First-principles data

monoclinic magnesium zinc oxide Mg2ZnO3 [P2_1/m, no. 11]; LDA; energy of formation: -2.63 eV/atom
tetragonal SnGeO2 [P4/nmm, no. 129], fluorine-for-oxygen substitution (next to 4 Sn), 1 in 16; SevenNet-l3i5 (machine-learned potential) (remark: doubtful: it includes the strain energy of another functional's geometry); substitution energy: -0.35 eV
α-zirconium monosilicide, neutral silicon interstitial, 32-atom cell, Si-rich; PBE (remark: doubtful: it includes the strain energy of another functional's geometry); defect formation energy: 4.65 eV
(11-20)-oriented trigonal Co-Au-Al compound CoAuAl3 surface [P3m1, no. 156], 4.1 Å film; LDA; mean distance to the nearest neighbour: 2.430 Å; distance between the film's outermost nuclei: 2.253 Å; shortest distance between two atoms: 2.376 Å
hexagonal tungsten molybdenum selenide WMoSe4 [P-6m2, no. 187]; GFN1-xTB (tight binding); volume: 19.4 Å³/atom
cubic perovskite SrNbO3 [Pm-3m]; PBEsol; volume: 12.9 Å³/atom; vs lab value: SrNbO3 (Pnma): volume = 13.07 Å³/atom (diffraction)
monoclinic indium gallium aluminum oxide InGaAl2O6 [Cm, no. 8], lead-for-indium substitution, 1 in 4; r2SCAN; net spin moment of the cell: 0.998 μB; largest spin moment on one atom: 0.273 μB
tetragonal Hf4SnGeSi2O16 [P-4m2, no. 115], neutral silicon-on-hafnium antisite defect (site 3 of 3), 24-atom cell; PBEsol; mean outward shift of the defect site's first shell of neighbours: -0.032 Å; largest shift of a host atom: 0.262 Å
(11-20)-oriented rhombohedral AgGaNBr surface [R3m, no. 160], 5.0 Å film; HSE06; ionization energy: 6.15 eV
hexagonal niobium molybdenum nitride Nb2MoN3 [P-6m2, no. 187], neutral niobium vacancy, 24-atom cell, from the pure elements; MACE-MPA-0 (machine-learned potential); defect formation energy: 2.20 eV
rhombohedral Hf3Si3N8 [R3, no. 146]; PBEsol; mean electron mass: 0.99 m_e
(001)-oriented δ′-dititanium nitride surface, 11.0 Å film; r2SCAN; density of states within about 0.2 eV of the Fermi level: 0.528 states/eV per atom
hexagonal W2S3Se [P-6m2, no. 187], chlorine-for-sulfur substitution (site 3 of 3), 1 in 18; PBE+D3(BJ); substitution energy: 1.64 eV
(10-10)-oriented wurtzite indium antimonide surface, 15.9 Å film; PBE; ionization energy: 4.35 eV; vs lab value: InSb (F-43m): ionisation energy = 4.8 eV (photoemission threshold)
TiSiC2 [P3m1], As substituting for C (site 6 of 6), 1 in 18; PBEsol; largest spin moment on one atom: 0.101 μB
(11-20)-oriented trigonal Ge3C surface [P3m1, no. 156], 5.3 Å film; PBE; density of states within about 0.2 eV of the Fermi level: 0.563 states/eV per atom
monoclinic SnPS3 [Pc, no. 7], neutral phosphorus-on-sulfur antisite defect (site 1 of 6), 40-atom cell; LDA (remark: doubtful: the moment doesn't fit the electron count, so bands are partly filled on this k-mesh); net spin moment of the cell: 0.731 μB; largest spin moment on one atom: 0.115 μB
ruthenium (Ru), (0001) thin film, about 9 Å thick, with Rh for the outermost Ru; PBEsol+SOC; theoretical band gap: 0.00 eV
wurtzite lithium fluoride, hydrogen-for-fluorine substitution, 1 in 18; SevenNet-l3i5 (machine-learned potential); substitution energy: 5.56 eV
trigonal strontium calcium oxide Sr2CaO3 [P-3m1, no. 164], nitrogen-for-oxygen substitution (next to 3 Ca and 3 Sr), under -2.4% of biaxial strain in the (0001) plane ({111} on the underlying cubic axes), 16.7% N; revPBE; theoretical widest gap near the Fermi level: 1.705 eV; theoretical gap between filled and empty levels: 0.000 eV
rhombohedral scandium indium aluminum nitride Sc2InAl2N5 [R3m, no. 160], cobalt-for-aluminum substitution (site 2 of 2), 1 in 8; LDA; substitution energy: 3.14 eV
trigonal scandium indium nitride ScInN2 [P-3m1, no. 164], neutral nitrogen vacancy (next to 6 Sc), 36-atom cell; PBEsol; mean outward shift of the defect site's first shell of neighbours: 0.103 Å; largest shift of a host atom: 0.107 Å
tetragonal PZT 50/50 (Pb2ZrTiO6) [P4mm, no. 99]; PBEsol; volume: 13.5 Å³/atom
(010)-oriented monoclinic calcium lead fluoride CaPbF4 surface [P2_1/m, no. 11], 7.5 Å film; HSE06@PBE; theoretical smallest direct gap: 6.192 eV